Within revM11, AgZn2ScSe4 in Pm, monoclinic is found to have a calculated energy gap of 6.4 eV.
Within DFT (r2SCAN), GaGeBi2 in Fm-3m is found to have a calculated energy gap of 0.0 eV.
Within HSEsol, PbSn2S3 in P-3m1, trigonal (using the PbSn2Se3 cell parameters) is found to have a calculated energy gap of 0.3 eV.
ordered Cd0.4Zn0.6Se0.6Te0.4 in R3m, rhombohedral was studied in evGW0@r²SCAN, where its calculated energy gap equals 1.1 eV.
Measurements on unstrained CdGeP2 (I-42d) find a band gap of 1.8 eV. chalcopyrite CdGeP2 in I-42d (+1.6% biaxial strain in the (110) plane) was studied in hybrid DFT (HSE06), where its calculated energy gap equals 1.6 eV.
Within revPBE0, NaLiMgZrSe4 in P2/m (-1.5% uniaxial strain along [100], other dimensions held) is found to have a calculated energy gap of 2.0 eV.
Within DFT (r2SCAN), TaTiNb4Ge4 in P4/m, tetragonal (+0.75% biaxial strain parallel to (110)) is found to have a calculated energy gap of 0.0 eV.
Sr2TeSe2 in I4/mmm, tetragonal was studied in AM05, where its calculated energy gap equals 0.7 eV.
Within DFT (r2SCAN), CaF2-type nickel disilicide (-1.5% biaxial strain parallel to (001)) is found to have a calculated energy gap of 0.0 eV.
Within hybrid DFT (HSE06), orthorhombic perovskite strontium zirconium trioxide in Pnma, orthorhombic (under uniaxial strain of +2.4% in the [100] direction, other dimensions fixed) is found to have a calculated energy gap of 5.3 eV.
Within hybrid DFT (HSE06), CuMnZrS4 in Imma, orthorhombic is found to have a calculated energy gap of 0.0 eV.
Within HISS, C6H8N2O2Te in P2_1/c, monoclinic is found to have a calculated energy gap of 3.2 eV.
Within HSE06+D3, BiNS2F6 in Cmmm (+0.75% shear strain between [100] and [010]) is found to have a calculated energy gap of 3.1 eV.
CdAg5Zn2 in I4/mmm, tetragonal was studied in OFR2, where its calculated energy gap equals 0.0 eV.
In experiments on Al2Se3 (wurtzite, P63mc) at ambient pressure, the band gap is 3.1 eV (298 K). Within hybrid DFT (HSE06), dialuminum triselenide in Pna2_1, orthorhombic (3 GPa) is found to have a calculated energy gap of 1.8 eV.
W3S2Se2Te2 in P3m1 (-1% biaxial strain in the (0001) plane) was studied in HSE12s (remark: doubtful: the gap is so narrow that the bands may be crossed or inverted), where its calculated energy gap equals 0.1 eV.
Within hybrid DFT (HSE06), Cu9Zn2 in C2/m is found to have a calculated energy gap of 0.0 eV.
Within DFT-PBEsol, Cr2TiW2N5 in P3m1, trigonal (ordered, space group P3m1, 10% unlike pairs) is found to have a calculated energy gap of 0.0 eV.
Within RS-DDH, RbBaRhF6 in F-43m, cubic is found to have a calculated energy gap of 6.9 eV.
Within rev-vdW-DF2, arsenic(V) chloride in C2/m, monoclinic (1 GPa) is found to have a calculated energy gap of 0.9 eV.
Within hybrid DFT (HSE06), Ti2P2O9 in P2_1/c, monoclinic (uniaxial [010] strain of +0.8%) is found to have a calculated energy gap of 4.8 eV.
Within hybrid DFT (HSE06), Na2UF8 in I4/mmm, tetragonal (+3.6% biaxial (001) strain at constant perpendicular cell length) is found to have a calculated energy gap of 4.9 eV.
Within MS2, AgGa4AlSe8 in P-42m (on the lattice of AgIn4AlSe8) is found to have a calculated energy gap of 0.6 eV.
Pb3Sn2O7 in R-3c, rhombohedral was studied in MS-PBEl, where its calculated energy gap equals 2.5 eV.
When MoN (phase not stated) is measured, the band gap is 0 eV (a metal, no gap). MoN in P63/mmc was studied in TM, where its calculated energy gap equals 0.0 eV.
CdHg3Mg4S2Se6 in Cm (+2% uniaxial strain along [010]) was studied in hybrid DFT (HSE06), where its calculated energy gap equals 1.1 eV.
Within LAK, Cu7PtIn in Imm2, orthorhombic is found to have a calculated energy gap of 0.0 eV.
ZnInSnN3 in Cc, monoclinic was studied in PBE0, where its calculated energy gap equals 1.8 eV.
NaBaAgSnS4 in I-4 was studied in WC, where its calculated energy gap equals 1.0 eV.
Cs3K2AgSb2 in R-3m, rhombohedral (-3.6% biaxial strain parallel to (10-10)) was studied in GW (G0W0 from r²SCAN), where its calculated energy gap equals 2.1 eV.
ZrTi2Pt3Si3 in P3m1, trigonal (+1% biaxial strain parallel to (0001)) was studied in DFT (r2SCAN), where its calculated energy gap equals 1.2 eV.
Within RS-DDH, CaB2Se4 in I4/m (on the lattice of CaB2S4) is found to have a calculated energy gap of 2.6 eV.